First-principles data

## tetragonal Al3Ni8C in P422
GGA-PBEsol results
E_f: -0.04 eV atom⁻¹

## Cu2HgGeS2Se2 in C2
GGA-PBEsol results
bulk elastic modulus: 72 GPa

## trigonal CV2 in P-3m1
GGA-PBEsol results
E_f: -0.54 eV atom⁻¹
experimental value: CV2 (β, hexagonal, P63/mmc): formation enthalpy -147.4 kJ/mol (298 K)

## tetragonal ZnPt2Ag in I-4m2
PET-OMat-S (machine-learned potential) results
Voigt–Reuss–Hill shear modulus: 36.68 GPa
VRH-averaged elastic modulus E: 102.3 GPa
elastic modulus C11: 188.4 GPa
elastic modulus C12: 143.5 GPa
elastic modulus C13: 148.3 GPa
elastic modulus C33: 191.6 GPa

## tetragonal ordered Ta0.5Nb0.5Ni in P4/mmm
r²SCAN results
near-Fermi-level density of states (DOS, window half-width ≈ 0.2 eV): 0.869 states/eV per atom
direction-averaged Drude plasma frequency: 6.524 eV
intraband plasma energy for polarisation parallel to the basal plane: 6.569 eV
c-axis Drude plasma frequency: 6.431 eV
(ρλ)_avg over directions: 6.115 10⁻¹⁶ Ω m²
ρλ figure of merit for basal-plane transport: 6.032 10⁻¹⁶ Ω m²

## tetragonal ZnPbCdMgSe4 in I-4, ε = +2% along [110], all other strain components zero
PBEsol+D3 results
computed minimum vertical band gap: 2.004 eV

## 1T-tantalum(IV) sulfide, uniaxial strain ∥ [11-20]: +3.6%
vdW-DF3-opt1 results
atomic volume: 19.2 Å³ per atom
experimental value: unstrained TaS2 (Fmm2): volume 35.06 Å³/atom (diffraction)

## MgHf2Au3 in P4/mmm, at 2.5 GPa
r²SCAN results
near-Fermi-level density of states (DOS, window half-width ≈ 0.2 eV): 0.705 states/eV per atom